Calculated properties

- ordered Ge0.75Si0.25O2 (space group C2/m, #12): r2SCAN elastic Debye temperature 847.5 K
- K2ScBiTe4 (space group P2/m, #10): SCAN formation energy -1.03 eV/atom
- Ga4N3As (space group P3m1, #156), ε_[1-100] = -3%, uniaxial: PBEsol lowest optical phonon at the zone centre (negative if imaginary) 44.61 cm⁻¹
- GeHfO4 (space group P21/c): PBEsol volume 10.9 Å³/atom; vs experiment: GeHfO4 (I41/a): volume 10.34 Å³/atom (diffraction)
- Mg2BeSe3 (space group Cc, #9), using the Mg2BeS3 cell parameters: PBEsol lowest optical phonon at the zone centre (negative if imaginary) 39.68 cm⁻¹
- Sc2ZrGaC (space group P4/mmm, #123): r2SCAN+D3(BJ)-ATM formation energy -0.79 eV/atom
- Sr2PdO3 (space group Immm, #71): PET-OMat-S (machine-learned potential) highest zone-centre vibration of the computed cell 661.4 cm⁻¹
- BaMgCu2Al2 (space group P-3m1, #164): PET-MAD-S 1.6 (machine-learned potential) (remark: without LO-TO splitting) highest zone-center phonon frequency 312 cm-1
- Cr2FeAl (space group Pmmm, #47), biaxial ε∥ = -1.2%, (001) plane: PBEsol (remark: doubtful) net magnetic moment 0.20 μB/atom
- Ba2SiS4 (space group Ama2, #40), using the Sr2SiS4 cell parameters: PBEsol lowest optical phonon at the zone centre (negative if imaginary) 37.16 cm⁻¹
- L12 Ni3Co (space group Pm-3m, #221): PBEsol volume 10.4 Å³/atom
- AlBN2 (space group Pm, #6), at 10 GPa: r2SCAN+rVV10 (remark: doubtful: two programs disagree under rev-vdW-DF2) lattice thermal conductivity along the c axis at 300 K 136.1 W/(m K)
- MgInAlO4 (space group R3m): PBEsol volume 11.2 Å³/atom
- LaCu2Ga3 (space group P6/mmm, #191): PBEsol density of states within about 0.2 eV of the Fermi level 0.301 states/eV per atom, shear modulus (Hill average) 55.05 GPa, Young's modulus (Hill average) 139.5 GPa, elastic constant C11 155.9 GPa, elastic constant C12 66.16 GPa, elastic constant C13 66.37 GPa
- TePI (space group P3m1, #156): PET-OMat-S+D3(BJ) (machine-learned potential) highest zone-centre vibration of the computed cell 322.2 cm⁻¹
- Fe2Pt3Ni (space group C2/m, #12): r2SCAN volume 13.7 Å³/atom
- ScAuIn (space group F-43m, #216): LAK formation energy -0.60 eV/atom
- CsScS2 (space group P63/mmc), -4.5% uniaxial strain along [1-100], other dimensions held: r2SCAN (remark: without LO-TO splitting) highest zone-center phonon frequency 384 cm-1
- HgMg3S2Te2 (space group P3m1, #156): PBEsol hole mass (harmonic mean over directions) 0.225 m_e, shear modulus (Hill average) 13.81 GPa, Young's modulus (Hill average) 37.50 GPa, elastic constant C11 66.43 GPa, elastic constant C12 37.54 GPa
- ZrSn2S4Se2 (space group Cm, #8): SCAN theoretical band gap 0.71 eV
- Mg2SiGeBi4 (space group I-4): PBEsol (remark: without LO-TO splitting) highest zone-center phonon frequency 295 cm-1
- BaZnAlSi2 (space group I-4m2, #119): PBEsol bulk modulus 67 GPa
- Zr2Nb2CoIrSi4 (space group C222, #21): PBEsol longitudinal speed of sound in a polycrystal 5.583 km/s, transverse speed of sound in a polycrystal 2.457 km/s, elastic Debye temperature 328.3 K
- MgZrZnSn (space group Pmmm, #47): r2SCAN lattice constant a 4.182 Å, lattice constant b 4.280 Å, lattice constant c 4.372 Å, density 6.358 g/cm³, mean distance to the nearest neighbour 2.992 Å
- In2Ga2PAs3 (space group R3m, #160): HSE06 (remark: doubtful: it includes the strain energy of another functional's geometry) formation energy -0.37 eV/atom
- NaIrS2 (space group P-3m1, #164): HSE06 theoretical band gap 2.23 eV
- Cd5SSe3Te (space group R3m, #160), at 8 GPa: HSEsol (remark: without LO-TO splitting) highest zone-center phonon frequency 327 cm-1
- PoTe3Cl4 (space group Cm, #8): r2SCAN+D3(BJ) density 5.104 g/cm³, mean distance to the nearest neighbour 2.678 Å, lattice constant a 13.52 Å, lattice constant b 4.100 Å, lattice constant c 10.67 Å, β of the conventional cell 126.2 °
- KZnAs (space group P4/nmm, #129): r2SCAN formation energy -0.56 eV/atom
- In2PdClBr3 (space group Amm2, #38): r2SCAN volume 33.2 Å³/atom
- CaTi2Ir2 (space group I4/mmm, #139): r2SCAN density of states within about 0.2 eV of the Fermi level 0.789 states/eV per atom
- Y2NBi (space group P4/nmm, #129), biaxial ε∥ = +2%, (110) plane: HSE12+SOC density of states within about 0.2 eV of the Fermi level 0.025 states/eV per atom, energy relative to the unstrained cell 10.46 meV/atom, mean in-plane stress, positive in tension 3.448 GPa